First-principles data

orthorhombic AlCu2InO4 [Pnnm], neutral In vacancy, 32 atoms per supercell / DFT-PBE / net μ_spin per cell 3 μB / largest on-site spin moment 0.281 μB
CoNiSi2 [Pmc21], (010) surface, 5.8 Å film / DFT (r2SCAN) (remark: doubtful: it includes the strain energy of another functional's geometry) / surface energy γ 3.22 J m⁻²
monoclinic BiSbTe3 [P2/m], two-dimensional structure, number of layers: 1 / PBE+D3(BJ) / ⟨d_NN⟩ 3.037 Å / geometric thickness (center to center of the outermost atoms) 7.535 Å / lattice parameter along the a axis 4.286 Å / lattice parameter b 7.449 Å
orthorhombic LaLuTe6 [Amm2], two-dimensional structure, number of layers: 1 / vdW-DF-C09 (remark: doubtful) / electronic DOS in a window of about ±0.2 eV centered on the Fermi energy 0.260 states/eV per atom
SnSi2Ge3 [I-4m2], P substituting for Ge (next to 2 Si and 2 Sn), under +1% of biaxial strain in the (001) plane, 1 in 15 / DFT-PBEsol / lattice parameter along the a axis 4.085 Å / c-axis lattice parameter 17.02 Å / mean dopant-site bond length (CN = 4) 2.476 Å / volume change per atom -0.526 %
hexagonal MoS4Zr [P-6m2] / GFN1-xTB (tight binding) (remark: doubtful: it relaxed to a cell whose proportions differ from the given one's by over 8%) / electronic DOS in a window of about ±0.4 eV centered on the Fermi energy 0.232 states/eV per atom
Bi2GeSb2SnTe8, two-dimensional structure / DFT (r2SCAN) (remark: doubtful) / CBM depth below vacuum 4.20 eV
wurtzite ZnS [P63mc], (10-10) surface, 10.0 Å film / PBEsol+D3(BJ) / CBM depth below vacuum 3.86 eV; vs experimental value: ZnS (zincblende, F-43m): electron affinity = 3.9 eV
corundum-type indium sesquioxide(0001) [R-3c], 9.7 Å thick film / DFT-PBEsol / surface energy γ 1.21 J m⁻²
tetragonal NbPS4 [I-4], Mo substituting for Nb, 1-in-8 replacement / hybrid DFT (HSE06) / largest on-site spin moment 0.798 μB
K4NaCl5 [C2/m], neutral Li interstitial, 30-atom cell, from the pure elements / PET-OMat-S (machine-learned potential) / defect formation energy 0.54 eV
gallium(III) phosphide (GaP), (110)-oriented surface, 7.8 Å thick film / DFT-PBEsol / CBM depth below vacuum 4.18 eV; vs experimental value: electron affinity = 3.45 eV (single crystal, (110) face, cleaved surface, approximate preliminary value, photoemission)
tetragonal O4TiZr [P4/nbm] / DFT (LDA) (remark: doubtful: it includes the strain energy of another functional's geometry) / E_form -3.66 eV per atom; vs experimental value: O4TiZr (Pbcn): formation enthalpy = -2024.1 kJ/mol (298 K)
trigonal Ga3InSe2Te2 [P3m1], Sn substituting for In, with 11.1% tin / r2SCAN+D3(BJ) / lattice parameter along the a axis 3.992 Å / c-axis lattice parameter 16.63 Å / mean dopant-site bond length (CN = 4) 2.674 Å / volume change per atom 0.104 %
orthorhombic Hf3Sb2Ta3 [Pmm2] / DFT-PBE / V/N 20.0 Å³ per atom
ZrTaC2 [P4/mmm], neutral O interstitial, 32-atom cell / DFT-PBEsol / electronic DOS in a window of about ±0.4 eV centered on the Fermi energy 0.257 states/eV per atom
monoclinic Hf2Si4TiZr [Pm], Y substituting for Hf (site 2 of 2), 12.5% Y-doped, at a (001) biaxial strain of +4.5% (ordered structure's axes) / revPBE / electronic DOS in a window of about ±0.4 eV centered on the Fermi energy 0.350 states/eV per atom
HfTiO4 [I-4m2], neutral Ti-on-Hf antisite, under -1.6% of biaxial strain in the (001) plane, 30-atom cell / DFT-PBEsol / average outward displacement of the defect's nearest neighbors -0.080 Å / greatest distance moved by any host atom 0.093 Å
HgZn4S3Te2 [R3m] / PET-OMAD-S (machine-learned potential) / V/N 23.5 Å³ per atom
tetragonal As2S2Se [I4_1md] / rev-vdW-DF2 / calculated bandgap 1.35 eV; vs experimental value: As2S2Se (amorphous): optical gap = 1.79 eV (298 K, photon energy where absorption coefficient is about 8 cm-1, optical transmission)
wurtzite magnesium selenide(10-10), 11.0 Å thick film / r2SCAN+D3(BJ) / CBM depth below vacuum 3.27 eV
cubic Laves phase HfW2, Sc substituting for Hf, 1-in-8 replacement / DFT (r2SCAN) / electronic DOS in a window of about ±0.4 eV centered on the Fermi energy 0.459 states/eV per atom
tetragonal GaLi4Ni5(110) [P4/m], 8.8 Å thick film / DFT-PBE / vacuum work function 3.50 eV
orthorhombic lithium cuprate (Li2CuO2) [Immm] / DFT-PBEsol / E_form -1.41 eV per atom; vs experimental value: formation enthalpy = -778.2 kJ/mol (powder, 298 K, oxide melt drop solution calorimetry)